Simulation summary

1. Nb2CuCS2 [P3m1, No. 156]: HSE06 hybrid DFT V/N 15 A^3/atom
2. CdZn4Te5 [Imm2]: GW (G0W0@r2SCAN) theoretical energy gap 2.2 eV
3. Sc-Mg compound ScMg3 [P63/mmc, No. 194]: HSE06 hybrid DFT heat of formation 0.0 eV per atom
4. Nb3Rh [Pm-3n], +2% biaxial strain in the (111) plane, other dimensions held: DFT (PBEsol) theoretical energy gap 0.0 eV [experiment: unstrained Nb3Rh (Pm-3n): band gap = 0 eV (a metal, no gap)]
5. rubidium strontium magnesium antimonide (Rb2SrMgSb2) [P-4m2, No. 115]: HSE06 hybrid DFT theoretical Eg^dir 1.656 eV
6. ordered CdS0.6Te0.4 [I-4m2, No. 119]: DFT-LDA (remark: doubtful: it includes the strain energy of another functional's geometry) heat of formation -0.5 eV per atom
7. Ag2CdSiSeTe3 [Cm, No. 8], (100)-plane biaxial strain: -2.4%: r2SCAN meta-GGA lowest zone-center optical phonon frequency (negative if imaginary) 22.46 cm-1
8. ordered W0.5Mo0.5 [C2/m, No. 12], at the lattice parameters of TaMo: r2SCAN meta-GGA DOS within ~0.2 eV of EF 0.492 states/eV per atom, unscreened plasma energy averaged over polarisation directions 7.155 eV, ρ0λ averaged over transport directions 8.423 10⁻¹⁶ Ω m²
9. ordered CdSe0.125Te0.875 [P-42m, No. 111]: HSE06 hybrid DFT theoretical energy gap 1.6 eV
10. Pd-Pb compound PdPb2 [I4/mcm, No. 140], at the lattice parameters of PdIn2: DFT (PBEsol) DOS within ~0.2 eV of EF 0.427 states/eV per atom
11. NaBaScWO6 [F-43m, No. 216]: HSE06 hybrid DFT heat of formation -2.8 eV per atom
12. RbCdF2Br [P4mm]: r2SCAN meta-GGA theoretical energy gap 3.3 eV
13. TiSn3Se8 [P2/m], +3.6% uniaxial strain along [100], other dimensions held: r2SCAN+D3(BJ) DOS within ~0.4 eV of EF 0.234 states/eV per atom, strain energy per atom 10.34 meV/atom, axial stress under uniaxial loading (tensile positive) 3.494 GPa
14. ordered ZnTe0.25Se0.75 [Cm, No. 8]: r2SCAN meta-GGA (remark: doubtful: this method may have relaxed the cell to another structure than the given one) V/N 27 A^3/atom
15. Pd7Sn [Fm-3m]: SOGGA (remark: without LO-TO splitting) highest-frequency Γ mode without LO–TO splitting 233 cm-1
16. silver aluminum tin telluride (AgAlSnTe4) [I-4, No. 82]: MACE-MPA-0+D3(BJ) (machine-learned potential) V/N 32 A^3/atom
17. Zr2Ti3Ir [R-3m]: HSE06 hybrid DFT heat of formation -0.5 eV per atom
18. titanium cobalt platinum germanide (Ti3Co2PtGe3) [R32, No. 155]: SCAN+rVV10 (remark: doubtful: it includes the strain energy of another functional's geometry) mixing energy relative to TiPtGe and TiCoGe in the P-6m2 structure -20.32 meV/atom
19. ordered Sn0.5Si0.5O2 [P63, No. 173]: DFT-LDA (remark: doubtful: it includes the strain energy of another functional's geometry) mixing energy relative to SiO2 and SnO2 in the P6322 structure 4.358 meV/atom
20. Ba3OSe2 [P-3m1]: OFR2 electron effective mass 0.45 m_e
21. Ru2CdAl3 [Cmmm]: r2SCAN meta-GGA heat of formation -0.4 eV per atom
22. lanthanum trialuminide (LaAl3) [R-3m, No. 166]: HSE06 hybrid DFT (remark: doubtful: it includes the strain energy of another functional's geometry) heat of formation -0.4 eV per atom [experiment: LaAl3 (P63/mmc): formation enthalpy = -176 kJ/mol (powder, direct calorimetry)]
23. strontium platinum hydride (Sr2PtH4) [I4/mmm, No. 139]: PET-OMAD-S (machine-learned potential) V/N 14 A^3/atom
24. hafnium zirconium titanium selenide (HfZrTiSe6) [P312, No. 149], P = 2 GPa: rVV10 (remark: without LO-TO splitting) highest-frequency Γ mode without LO–TO splitting 250 cm-1
25. titanium sulfide (Ti2S) [P63/mmc, No. 194]: PBEsol+DMFT largest long-lived d-shell local moment in the paramagnetic state 0.103 μB, largest instantaneous d-shell magnetic moment 1.616 μB, effective mass enhancement 1.201
26. Cd2HgZnS4 [Cm]: WC electron effective mass 0.10 m_e
27. ZrTiZn10 [C2/m]: DFT (PBEsol) bulk elastic modulus 105 GPa
28. Ca-Cu-Al compound CaCuAl [I4/mmm, No. 139]: mBEEF DOS within ~0.2 eV of EF 0.322 states/eV per atom, ΔE (vs. P-62m phase) -45.20 meV/atom
29. ordered TaAs0.75P1.25 [P1, No. 1]: DFT-LDA mixing energy relative to TaAs2 and TaP2 in the C2/m structure 14.33 meV/atom
30. potassium tin hafnium selenide (K2SnHfSe4) [P2/m, No. 10], +1.12% shear deformation between [100] and [010]: r2SCAN meta-GGA lowest zone-center optical phonon frequency (negative if imaginary) 51.90 cm-1
31. hafnium vanadium boride (HfVB4) [Pmma, No. 51], 2/2 superlattice: PET-OMat-S (machine-learned potential) bulk elastic modulus 260 GPa
32. potassium ruthenium oxide (KRuO3) [P21/m, No. 11]: DFT-LDA DOS within ~0.2 eV of EF 0.688 states/eV per atom, highest spin moment of any atom 0.000 μB